Task: estimate the DFT-HSE06 result for rock-salt ScSe in Fm-3m (remark: doubtful: it includes the strain energy of another functional's geometry).
Answer: ΔEf -1.7 eV per atom

Task: estimate the DFT-r2SCAN result for CuAu-type NbIr.
Answer: average DOS within approximately ±0.2 eV of the Fermi level 0.765 states/eV per atom and mean carrier speed at the Fermi energy 6.482 10⁵ m/s

Task: estimate the r2SCANh result for baddeleyite-type TiO2 in P21/c.
Answer: average volume per atom 10 Å3/atom
In the lab, it shows a volume of 8.68 Å³/atom (diffraction).

Task: estimate the DFT-r2SCAN result for Li2Tl2STe3 in C2.
Answer: D_calc 5.533 g/cm3, average distance from each atom to its closest neighbor 2.599 angstrom, cell length a 13.92 angstrom, lattice parameter b 6.410 angstrom, c-axis lattice parameter 6.239 angstrom and conventional-cell β 115.5 deg